formula	space group	method	result	measured
WCr3	P4/mmm	r2SCAN	Js 0.024 T; P(EF) -4 %	-
LiMgPdSn-type GaCoFeCr	-	r2SCAN	Js 0.48 T; P(EF) 71 %	saturation moment per atom = 0.5175 μB (cubic quaternary Heusler, LiMgPdSn type, 8 K, magnetisation isotherm)
CoTiSi	Pnma, no. 62	r2SCAN	Js 0.25 T; P(EF) 16 %	-
CdMgEuAs2	P3m1, no. 156	r2SCAN	Js 0.66 T; P(EF) 96 %	-
MnPdRuO6	C2/c	r2SCAN+U	Js 0.12 T	-
BiCuTi	Pmma, no. 51	r2SCAN+rVV10	Js 0.14 T; P(EF) 8 %	-
Ni3Zn	C2/m	r2SCAN	Js 0.36 T; P(EF) -55 %	-
Ba2AuGa	R3m	r2SCAN+rVV10	Js 0.033 T; P(EF) 22 %	-